1. tetragonal TaNi3: DFT-PBE volume 12.4 Å³ per atom [experiment: volume 12.26 Å³/atom (diffraction)]
2. SiGe3O8 (Immm): PET-OMAD-S (machine-learned potential) volume 9.0 Å³ per atom
3. α-Mg3Sb2, -1% [11-20] uniaxial strain: DFT-PBEsol mean transverse strain 0.325 %
4. γ-TiAl (P4/mmm, no. 123): DFT-PBEsol (remark: without LO-TO splitting) highest zone-center phonon frequency 311 cm⁻¹
5. trigonal SrGaGeH (P3m1, no. 156), (0001)-plane biaxial strain: +2%: DFT-PBEsol shear modulus (Hill average) 39.66 GPa, Young's modulus (Hill average) 91.89 GPa, elastic constant C11 122.0 GPa, elastic constant C12 22.98 GPa, elastic constant C13 19.16 GPa, elastic constant C33 60.14 GPa
6. ScAuGe (P63mc): DFT-PBEsol (remark: doubtful) resistivity from phonons at 300 K (in the basal plane) 41.80 μΩ cm, resistivity from phonons at 300 K (along c) 121.5 μΩ cm, electron-phonon coupling constant λ 0.282, electrons' mean free path at 300 K 48.29 nm [experiment: resistivity 60 μΩ cm (polycrystal, 300 K)]
7. cubic diamond (C), +2% (001) biaxial strain, out-of-plane dimension fixed: GW (G0W0 from PBEsol) computed smallest direct gap 6.858 eV [experiment: unstrained C (diamond, Fd-3m): smallest direct gap 7.4 eV (298 K)]
8. cubic KVF3 (Pm-3m, no. 221), keeping the KMgF3 lattice: WC computed band gap 0.68 eV
9. zinc-blende AlP (F-43m), -1% uniaxial strain along [111]: HSE06@PBE computed band gap 2.23 eV [experiment: unstrained AlP (cubic, F-43m): band gap 2.4 eV (298 K)]
10. rhombohedral GeC (R-3m, no. 166), +2.4% [0001] uniaxial strain: DFT-PBEsol lattice constant a 3.214 Å, lattice constant c 16.76 Å, density 5.624 g/cm³, mean distance to the nearest neighbour 1.786 Å, shortest distance from Ge to its first shell of neighbours 2.000 Å, longest distance from Ge to its first shell of neighbours 2.000 Å
11. rhombohedral AlBN2 (R3m, no. 160): PET-OMAD-S (machine-learned potential) volume 8.2 Å³ per atom
12. HfZrTiN3 (I4mm): SevenNet-0 (machine-learned potential) volume 11.3 Å³ per atom
13. rhombohedral ZrTiC (R3m, no. 160): LAK density of states within about 0.2 eV of the Fermi level 0.586 states/eV per atom, mean Fermi velocity 3.252 10⁵ m/s
14. wurtzite BP (P63mc), -1% biaxial strain in the (0001) plane: GFN1-xTB (tight binding) volume 11.8 Å³ per atom [experiment: unstrained BP (F-43m): volume 11.68 Å³/atom (diffraction)]
15. cubic SrF2 (Fm-3m, no. 225), keeping the BaF2 lattice: HSE06@PBE computed smallest direct gap 8.255 eV
16. WC-type NbN (P-6m2), at 4.5 GPa: PET-OMat-S (machine-learned potential) volume 11.0 Å³ per atom [experiment: NbN (P-6m2) at ambient pressure: volume 10.44 Å³/atom (diffraction)]
17. CrB-type NbB: DFT (r2SCAN) density of states within about 0.2 eV of the Fermi level 0.224 states/eV per atom, mean Fermi velocity 6.160 10⁵ m/s, Drude plasma energy (mean over directions) 4.930 eV, resistivity times mean free path, ρλ (mean over directions) 14.12 10⁻¹⁶ Ω m²
18. Rb (Im-3m), +2.4% biaxial strain in the (111) plane: DFT-PBE density of states within about 0.2 eV of the Fermi level 0.893 states/eV per atom, mean Fermi velocity 7.359 10⁵ m/s, Drude plasma energy (mean over directions) 3.756 eV, Drude plasma energy (in the basal plane) 3.754 eV, Drude plasma energy (along c) 3.761 eV, resistivity times mean free path, ρλ (mean over directions) 25.43 10⁻¹⁶ Ω m² [experiment: unstrained Rb (Im-3m): plasma energy 3.65 eV (from optical plasma edge, core polarisation neglected)]
19. cubic Laves phase LaRh2, keeping the LaPt2 lattice: DFT (r2SCAN) shear modulus (Hill average) 35.59 GPa, Young's modulus (Hill average) 96.04 GPa, elastic constant C11 137.4 GPa, elastic constant C12 90.55 GPa, elastic constant C44 47.07 GPa, Poisson's ratio (Hill average) 0.349
20. A15 Ta3Sb: DFT (r2SCAN) lowest optical phonon at the zone centre (negative if imaginary) 89.59 cm⁻¹
21. tetragonal Na2MgZnAs2 (P-4m2, no. 115): DFT (r2SCAN) (remark: doubtful: it includes the strain energy of another functional's geometry) energy of mixing from NaMgAs and NaZnAs in the P4/nmm structure -9.668 meV/atom
22. infinite-layer CaCuO2: DFT (r2SCAN) formation energy -1.99 eV per atom
23. cubic LuAg (Pm-3m, no. 221): PET-MAD-S 1.6 (machine-learned potential) longitudinal speed of sound in a polycrystal 3.289 km/s, transverse speed of sound in a polycrystal 1.686 km/s, elastic Debye temperature 201.2 K
24. ZrS (P-6m2), on the lattice of TiS: DFT-PBEsol (remark: without LO-TO splitting) highest zone-center phonon frequency 463 cm⁻¹